Computed values

| Formula | Symmetry | System | Functional | Result | measured |
|---|---|---|---|---|---|
| CaB2C2 | I4/mcm | - | DFT (r2SCAN) | highest principal lattice thermal conductivity (LTC) at 300 K from an r2SCAN phonon BTE calculation 44.92 W m⁻¹ K⁻¹ | - |
| stannite ZnCu2GeS4 | - | - | HSE06, of the electrons alone, at long wavelengths | double refraction 0.090; refractive index (RI) 2.542 | ZnCu2GeS4 (I-4): refractive index = 2.65 (at 886 nm, variable-angle spectroscopic ellipsometry) |
| GaPdSr2 | R3m, #160 | - | rev-vdW-DF2 | density 4.40 g cm⁻³; energy above the convex hull of competing phases 35 meV atom⁻¹; DOS at the Fermi level 0.89 per eV per atom | - |
| Ga2SiS | I-42d | - | hybrid DFT (HSE06) | N_v*K* (electrons, HSE06) 2.4; HSE06 electron effective mass along the lightest direction 0.43 m₀; HSE06 electron effective mass along the heaviest direction 0.61 m₀; minimum same-k energy spacing from the lowest conduction band to the next near the conduction band minimum in HSE06 0.00 eV; assured electron complexity factor (HSE06) 1.9; assured conduction-band density of states effective mass at the HSE06 level 0.65 m₀ | - |
| Bi4Ti3Ca | Fmmm, #69 | - | r2SCAN+rVV10 | net magnetic moment μ 0.00 μ_B/atom | - |
| Cd8Te7Se | F-43m, #216 | - | r2SCAN+rVV10 | atomic volume 33.8 Å³ per atom | - |
| TaSbO5 | C2/c | - | r2SCAN+rVV10 | K_0 229 GPa | - |
| FeCo3 | Pm-3m | - | r2SCAN, quasi-harmonic to first order | average linear CTE at 300 K (r2SCAN) 11.04 ppm/K; r2SCAN average linear TEC in the range 300–1000 K 11.7 ppm/K; average Grüneisen parameter at 300 K (r2SCAN) 1.88; α_V B_T (300 K, r²SCAN) 6.56 MPa/K | - |
| P8Te3 | R-3m, #166 | - | r2SCAN+D4 | K_0 32 GPa | - |
| CaAl2Si2-type BaMg2As2 | P-3m1 | - | r2SCAN with independent particles and HSE06's gap, at 589 nm | double refraction at 589 nm (if that is longer than the direct-gap wavelength) 0.095; n at 589 nm (for ħω < direct E_g) 3.41 | - |
| Sn2Y | Cmcm, #63 | (131) slab | DFT (r2SCAN) | work function Φ 3.85 eV | - |
| Ti2NbAl5 | P4/mmm | - | DFT (r2SCAN) | K_0 127 GPa | - |
| B4C | Cm, #8 | - | DD-r2SCANH | computed band-gap energy 4.08 eV | B4C (R-3m): band gap = 2.09 eV (boron carbide, exact stoichiometry not stated; later revised value) |
| Na2MgGeTe4 | I-42m | - | DFT (r2SCAN) | net magnetic moment μ 0.00 μ_B/atom | - |
| Li2Rb2GeO4 | P-1, #2 | (010) slab | r2SCAN+rVV10 | surface energy per unit area 0.61 J m-2 | - |
| W2HfO8 | P-3m1, #164 | - | hybrid DFT (HSE06) | atomic volume 17.5 Å³ per atom | - |
| Cu2Al2Se3S | C2 | - | DFT (r2SCAN) | density 4.50 g cm⁻³; energy above the convex hull of competing phases 4 meV atom⁻¹; E_coh per atom 3.99 eV/atom | - |
| CoZr6As2 | P-62m, #189 | - | DFT (r2SCAN) | bulk resistivity at room temperature 61.8 μΩ·cm | - |
| GdS2 | P2_1/c, #14 | - | DFT (r2SCAN) | net magnetic moment μ 0.00 μ_B/atom | - |
| mullite-type Al2Ga2Bi2O9 | - | (201) slab | DFT (r2SCAN) | surface energy per unit area 1.15 J m-2 | - |
| AuScS2 | R-3m | temperature: 900, bands: hse06, doping: 19 | r2SCAN's bands fitted to HSE06's (with spin-orbit coupling) | band gap E_g used in the calculation (HSE06 including spin–orbit interaction, overlap counted as negative) 2.06 eV | - |
| SnCdCu2SeS3 | Cm, #8 | - | r2SCAN+rVV10 | net magnetic moment μ 0.00 μ_B/atom | - |
| AgCuZnGeTe4 | I-4 | - | hybrid DFT (HSE06) | highest zone-centre vibrational wavenumber from HSE06, excluding the LO shift 229 cm^-1; IR intensity of the strongest mode (HSE06) 215 km/mol per formula unit; ΣI_IR/V (all modes, HSE06) 3.24 km/mol per Å³; HSE06 intensity of the strongest IR band as a share of the total IR intensity 29 % | - |
| Ca3PbSe4 | Pmmm | - | DFT (r2SCAN) | r2SCAN high-frequency relative permittivity 6.79 | - |
| Al2Ra4O7 | P2_1/c, #14 | (010) slab | DFT (r2SCAN) | surface energy per unit area 0.70 J m-2 | - |
| Nb3W2Mo4 | P-3m1 | - | DFT (r2SCAN) | shear modulus of elasticity 107 GPa; modulus of elasticity 280 GPa | - |
| Mg6GaGe2 | P-62m | - | r2SCAN+rVV10 | density 3.36 g cm⁻³; energy above the convex hull of competing phases 76 meV atom⁻¹; E_coh per atom 2.66 eV/atom; DOS at the Fermi level 0.21 per eV per atom | - |
| Zn2MgSe3 | Cmc2_1, #36 | temperature: 300, grain: 20 | Boltzmann equation in r2SCAN | average lattice thermal conductivity at 300 K from the Boltzmann transport equation with r2SCAN 12.35 W m⁻¹ K⁻¹; lattice thermal conductivity along the least conductive direction at 300 K (BTE, r2SCAN) 11.34 W m⁻¹ K⁻¹; highest-to-lowest directional ratio of lattice thermal conductivity κ_l at 300 K obtained by solving the BTE with r2SCAN force constants 1.18; average phonon broadening relative to mode frequency at 300 K from the BTE with the r2SCAN functional 0.90 %; wave-like tunneling fraction of the lattice thermal conductivity at 300 K from the Boltzmann transport equation with r2SCAN 1.00 %; r²SCAN κ_l,avg at T = 300 K and grain size d = 20 nm 2.66 W m⁻¹ K⁻¹ | Zn2MgSe3 (alloy, P63mc): thermal conductivity = 2.287 W/(m K) (295 K, photopyroelectric calorimetry) |
| Ga2SrB2O7 | Cmcm, #63 | - | r2SCAN with the gap of HSE06, with independent particles | k (film, λ = 193 nm) 0.07; index of refraction of the film at 193 nm 1.99 | - |
| CrP3O9 | Cc, #9 | - | r2SCAN+U | piezoelectric charge coefficient d_33 along the direction of its maximum 0.9 pC/N; highest longitudinal piezoelectric stress constant 0.10 C/m²; largest transverse piezoelectric stress coefficient e31,f of a film clamped in plane 0.10 C/m²; hydrostatic piezoelectric coefficient d_h 0.7 pC/N; largest shear piezoelectric strain constant 1.6 pC/N | - |
| MoCuO4-III | P-1, #2 | - | hybrid DFT (HSE06) | computed minimum direct energy gap 3.37 eV; computed electronic band gap E_g with SOC included 3.33 eV | - |
| Hf3C2N | Immm, #71 | - | DFT (r2SCAN) | computed band-gap energy 0.00 eV | - |